crystal; symmetry; case; method; average volume per atom [Å^3/atom]; measured
ZrTi2W; P4/mmm; -; r²SCAN; 18.1; -
PbBi2O6; P-31m; -; LAK; 16.4; -
Zr2GeSb3; P-4m2; -; PET-MAD-S 1.6 (machine-learned potential); 22.8; -
Nb; Im-3m; +0.8% biaxial strain in the (110) plane; PBEsol; 17.5; unstrained Nb (Im-3m): volume 17.98 Å³/atom (diffraction)
MgCoNi3O8; R-3m; -3% biaxial strain in the (11-20) plane; r2SCAN+rVV10; 9.4; -
V2PdAuS4; P312; -; r²SCAN; 16.3; -
Co2PtAl4; Imm2; -; r²SCAN; 13.2; -
BaHfPb2O6; P4mm; -; MACE-MPA-0 (machine-learned potential); 15.7; -
Ti2Rh; I4/mmm; -; r²SCAN; 15.3; -
Ag2AuCu5; Amm2; at 15 GPa; PBEsol; 12.4; -
TiV5; Cmmm; -; rev-vdW-DF2; 13.7; -
NpSi2; C2/c; +1% biaxial strain in the (010) plane; PET-OMat-S (machine-learned potential); 18.4; -
In5AlP6; Pm; +2.25% biaxial strain in the (010) plane; PBEsol; 25.2; -
ordered Ta0.5Nb0.5S2; P-6m2; -; r2SCAN+D3(BJ); 19.5; -
Ni7AgIn4; Imm2; at 5 GPa; MACE-MPA-0 (machine-learned potential); 14.3; -
Cd3PbS3Se; P4/mmm; -; vdW-DF2; 25.3; -
ordered In0.6Al0.4P0.6As0.4; R3m; (0001)-plane biaxial strain: -2.4%; GFN1-xTB (tight binding); 23.8; -
SbGaSe2Te; R3m; at 4 GPa; r2SCAN+D3(BJ); 23.8; -
Ag4Al5; P-1; -; HSE06; 16.7; -
Y3PSb2; P-3m1; (0001)-plane biaxial strain: +0.75%; AM05; 26.5; -
HgCd2SnS4; Cmmm; -; PBEsol; 20.7; -
Ag2CuSn2; I4mm; -; r2SCAN+rVV10; 19.5; -
Bi3SbSe2Te4; Pm; -1% biaxial strain in the (010) plane; PET-MAD-S 1.6+D3(BJ) (machine-learned potential); 31.7; -
TiWRu3Co3; P-4m2; -; PBEsol; 12.5; -
Mg5Ag6Ga; Immm; -; PBEsol; 17.4; -
orthorhombic KAlO2; -; (001)-plane biaxial strain: +1.6%; r2SCAN+rVV10; 14.3; unstrained KAlO2 (Pbca): volume 14.35 Å³/atom (300 K, diffraction)
HgAl2Po4; I-4; +1% biaxial strain in the (001) plane; PET-MAD-S 1.6+D3(BJ) (machine-learned potential); 35.1; -
AgSbS16F6; C2/c; at 1 GPa; r2SCAN+D3(BJ); 20.1; AgSbS16F6 (C2/c) at ambient pressure: volume 21.92 Å³/atom (diffraction)
C22H14N2; P21/c; -; HSE06+D3(BJ); 9.1; volume 9.59 Å³/atom (293 K, diffraction)
TiAgPtAl; I-4m2; -; PBEsol; 15.4; -
Pd2Pb; P63/mmc; (0001)-plane biaxial strain: +2%; SevenNet-l3i5 (machine-learned potential); 19.1; -
Co4NiPt4Cu; Cm; at 1.5 GPa; EAM (force field); 12.3; -